First-principles data

r2SCAN meta-GGA run on ditungsten carbide (W2C) [P-31m], (0001)-plane biaxial strain: +1.5% finished: unit-cell parameter a = 5.312 Å, c = 4.679 Å, crystallographic density D_x = 16.54 g/cm^3, average nearest-neighbor distance = 2.116 Å, shortest bond length from W to its first coordination sphere = 2.112 Å, maximum distance from W to its first-shell neighbors = 2.130 Å [lab value: unstrained W2C (phase not stated): density 17.15 g/cm³ (given as specific gravity); unstrained W2C (ε-Fe2N type, P-31m): a = 5.184, c = 4.721 Å (powder, quenched from 2370-2670 K, neutron diffraction)]
DFT (PBEsol) run on Co5RhW2 [Amm2], (100)-plane biaxial strain: +2% finished: unit-cell parameter a = 4.042 Å, b = 5.263 Å, c = 9.006 Å, crystallographic density D_x = 13.27 g/cm^3, average nearest-neighbor distance = 2.502 Å, shortest bond length from W to its first coordination sphere = 2.501 Å
DFT (PBEsol) run on Al3Ga3NAs5 [Pm], +2.4% strain applied along the [001] axis finished: unit-cell parameter a = 5.312 Å, b = 3.850 Å, c = 12.01 Å, crystallographic density D_x = 4.590 g/cm^3, average nearest-neighbor distance = 2.278 Å, shortest bond length from Al to its first coordination sphere = 1.928 Å
DFT (PBEsol) run on Ga2InAs2Sb [Imm2], (001)-plane biaxial strain: +1% finished: unit-cell parameter a = 4.232 Å, b = 12.79 Å, c = 5.885 Å, crystallographic density D_x = 5.483 g/cm^3, average nearest-neighbor distance = 2.523 Å, shortest bond length from Sb to its first coordination sphere = 2.648 Å
r²SCAN+D3(BJ) run on In3GaTe2Se2 [P3m1], +2% uniaxial strain along [1-100] finished: unit-cell parameter a = 4.164 Å, c = 34.20 Å, crystallographic density D_x = 5.417 g/cm^3, average nearest-neighbor distance = 2.680 Å, shortest bond length from In to its first coordination sphere = 2.605 Å, maximum distance from In to its first-shell neighbors = 2.811 Å
DFT (PBE) run on NbVN2 [P3m1], +0.5% biaxial strain in the (0001) plane finished: unit-cell parameter a = 2.878 Å, c = 11.07 Å, crystallographic density D_x = 7.190 g/cm^3, average nearest-neighbor distance = 2.142 Å, shortest bond length from Nb to its first coordination sphere = 2.194 Å, maximum distance from Nb to its first-shell neighbors = 2.243 Å
DFT (PBE) run on MoWSiN [Pmm2] finished: unit-cell parameter a = 2.811 Å, b = 2.988 Å, c = 6.166 Å, crystallographic density D_x = 10.32 g/cm^3, average nearest-neighbor distance = 2.277 Å, shortest bond length from Mo to its first coordination sphere = 2.190 Å
PBE+D3(BJ) run on Sb2SeTe2 [C2/m] finished: unit-cell parameter a = 15.00 Å, b = 4.142 Å, c = 9.353 Å, crystallographic density D_x = 6.619 g/cm^3, average nearest-neighbor distance = 2.811 Å, conventional-cell β = 93.99 deg
DFT (PBE) run on WRb2Cl6 [Fm-3m], pressure: 1 GPa finished: unit-cell parameter a = 9.958 Å, crystallographic density D_x = 3.817 g/cm^3, average nearest-neighbor distance = 2.634 Å, shortest bond length from Cl to its first coordination sphere = 2.381 Å, maximum distance from Cl to its first-shell neighbors = 2.381 Å, volume change = -6.945 % [lab value: WRb2Cl6 (Fm-3m) at ambient pressure: a = 10.02 Å (synchrotron powder X-ray diffraction)]
DFT (PBE) run on ordered Sc0.5In0.5N [Cm] finished: unit-cell parameter a = 12.64 Å, b = 3.573 Å, c = 6.158 Å, crystallographic density D_x = 5.103 g/cm^3, average nearest-neighbor distance = 2.129 Å, conventional-cell β = 118.5 deg
r2SCAN meta-GGA run on rutile-type tantalum dioxide, (001)-plane biaxial strain: +0.5% finished: unit-cell parameter a = 4.999 Å, c = 2.841 Å, crystallographic density D_x = 9.961 g/cm^3, average nearest-neighbor distance = 2.009 Å, shortest bond length from O to its first coordination sphere = 2.009 Å, maximum distance from O to its first-shell neighbors = 2.085 Å [lab value: unstrained TaO2 (tetragonal, P42/mnm): a = 4.709, c = 3.065 Å, density 10 g/cm³ (298 K)]
DFT (PBEsol) run on NiTiZr2Si4 [Pm], (010)-plane biaxial strain: -3% finished: unit-cell parameter a = 4.907 Å, b = 3.774 Å, c = 6.623 Å, crystallographic density D_x = 5.524 g/cm^3, average nearest-neighbor distance = 2.415 Å, shortest bond length from Ti to its first coordination sphere = 2.505 Å
DFT (PBEsol) run on CsCl-type MnNi finished: unit-cell parameter a = 2.869 Å, crystallographic density D_x = 7.992 g/cm^3, average nearest-neighbor distance = 2.484 Å, shortest bond length from Mn to its first coordination sphere = 2.484 Å, maximum distance from Mn to its first-shell neighbors = 2.484 Å [lab value: a = 2.97 Å (β, cubic, powder, precipitate isolated from aged Fe-Ni-Mn martensite, X-ray diffraction)]
DFT (PBE) run on AlMnLa2O6 [P4/mmm], pressure: 5 GPa finished: unit-cell parameter a = 3.832 Å, c = 7.605 Å, crystallographic density D_x = 6.777 g/cm^3, average nearest-neighbor distance = 2.055 Å, Mn-site bond length averaged over the 6 nearest neighbours = 1.925 Å
DFT (PBE) run on GaInSeTe [Fmmm], +1.2% strain applied along the [100] axis finished: unit-cell parameter a = 6.720 Å, c = 11.94 Å, crystallographic density D_x = 5.530 g/cm^3, average nearest-neighbor distance = 2.747 Å, shortest bond length from Ga to its first coordination sphere = 2.472 Å, maximum distance from Ga to its first-shell neighbors = 2.683 Å
DFT-LDA run on gallium(III) sulfide (Ga2S3) [Imm2], pressure: 4 GPa finished: unit-cell parameter a = 3.545 Å, b = 10.61 Å, c = 5.017 Å, crystallographic density D_x = 4.147 g/cm^3, average nearest-neighbor distance = 2.213 Å, shortest bond length from S to its first coordination sphere = 2.178 Å [lab value: Ga2S3 (β) at ambient pressure: density 3.63 g/cm³ (300 K)]
DFT (PBE) run on Cu2OSe [P-4m2] finished: unit-cell parameter a = 3.252 Å, c = 5.887 Å, crystallographic density D_x = 5.921 g/cm^3, average nearest-neighbor distance = 2.104 Å, shortest bond length from Se to its first coordination sphere = 2.406 Å, maximum distance from Se to its first-shell neighbors = 2.406 Å
r²SCAN+rVV10 run on Ge2BiSbTe5 [R3m] finished: unit-cell parameter a = 4.233 Å, c = 54.06 Å, crystallographic density D_x = 6.615 g/cm^3, average nearest-neighbor distance = 2.939 Å
DFT (PBE) run on ordered Zr0.25Ti0.75Si [Pm], (001)-plane biaxial strain: -2% finished: unit-cell parameter a = 4.997 Å, b = 3.613 Å, c = 6.795 Å, crystallographic density D_x = 4.699 g/cm^3, average nearest-neighbor distance = 2.488 Å, shortest bond length from Si to its first coordination sphere = 2.383 Å
DFT (PBEsol) run on ordered Ta0.5Nb0.5Ru [P4/mmm] finished: unit-cell parameter a = 3.020 Å, c = 6.828 Å, crystallographic density D_x = 12.69 g/cm^3, average nearest-neighbor distance = 2.698 Å, shortest bond length from Nb to its first coordination sphere = 2.811 Å, maximum distance from Nb to its first-shell neighbors = 3.020 Å
DFT (PBE) run on Al4CaSrSi4 [P2/m] finished: unit-cell parameter a = 7.217 Å, b = 4.194 Å, c = 7.264 Å, crystallographic density D_x = 2.628 g/cm^3, average nearest-neighbor distance = 2.632 Å, conventional-cell β = 90.01 deg
DFT (PBE) run on FeZrBa2O6 [Fm-3m], pressure: 12 GPa (remark: doubtful) finished: unit-cell parameter a = 7.919 Å, crystallographic density D_x = 6.925 g/cm^3, average nearest-neighbor distance = 2.090 Å, volume change = -6.382 %
DFT (PBEsol) run on FeNiPBr, two-dimensional (2D) nanosheet, uniaxial ΔL/L_0 = -0.8% along the in-plane direction orthogonal to a shortest lattice vector finished: unit-cell parameter a = 3.477 Å, b = 3.679 Å, average nearest-neighbor distance = 2.193 Å, distance between the outermost atomic planes = 2.792 Å, shortest bond length from Fe to its first coordination sphere = 2.160 Å, maximum distance from Fe to its first-shell neighbors = 2.542 Å
DFT (PBEsol) run on NiY6I10 [P-1] finished: unit-cell parameter a = 7.495 Å, b = 9.417 Å, c = 9.438 Å, crystallographic density D_x = 5.139 g/cm^3, average nearest-neighbor distance = 2.890 Å, shortest bond length from Y to its first coordination sphere = 2.618 Å [lab value: a = 7.57 Å (single crystal, 293 K, single-crystal X-ray diffraction, on the paper's own axes)]